Computed values

According to TPSS, Zr₂RuVN₄ (P3m1, trigonal) has a V/N of 10.8 A^3/atom. At the PBEsol level, GaInAsSb (Pmm2, orthorhombic) shows a V/N of 28.4 A^3/atom. According to OFR2, Pb₂AlNbO₆ (Fm3̄m, cubic) has a V/N of 12.0 A^3/atom. At the HSE06 level, Cd₃HgSb₄As₄ (R3m, rhombohedral) ((0001)-plane biaxial strain: +1.5%) shows a V/N of 26.2 A^3/atom. According to vdW-DF2, Ta₅Mo₃ (P4/mmm, tetragonal) has a V/N of 18.1 A^3/atom. According to PBEsol, InGaZnO4 (R3m) (at 5 GPa) has a V/N of 11.4 A^3/atom. According to rVV10+SOC, RaMgPH (P3m1, trigonal) ((0001)-plane biaxial strain: +0.5%) has a V/N of 23.1 A^3/atom. According to PET-OMAD-S+D3(BJ) (machine-learned potential), β-Al2TiO5 (Cmcm) (+1% uniaxial strain along [001]) has a V/N of 10.1 A^3/atom. At the r2SCAN level, Be₂CdZn₂Te₅ (R3m, rhombohedral) shows a V/N of 27.4 A^3/atom. Measurements on ZrO2 (P21/c) find a volume of 11.70 Å³/atom (diffraction). According to r2SCAN+SOC, zirconium(IV) oxide (C2/m, monoclinic) has a V/N of 14.9 A^3/atom. According to PBEsol, GeSi₄C₄Sn (I4̄, tetragonal) (-0.75% uniaxial strain parallel to [001]) has a V/N of 13.0 A^3/atom. According to r2SCAN+rVV10, NiWB2 (Pm) has a V/N of 9.2 A^3/atom. According to CAM-B3LYP, Cd₄ZnS₅ (I4̄m2, tetragonal) has a V/N of 24.4 A^3/atom. At the optB88-vdW level, Ba₄SeSH₄ (Cmmm, orthorhombic) shows a V/N of 24.2 A^3/atom. At the PBEsol level, SnGe₄ (R3m, rhombohedral) (+1.6% uniaxial strain parallel to [0001]) shows a V/N of 25.4 A^3/atom. According to LDA, Ba2HgGe (Fm-3m) has a V/N of 31.4 A^3/atom.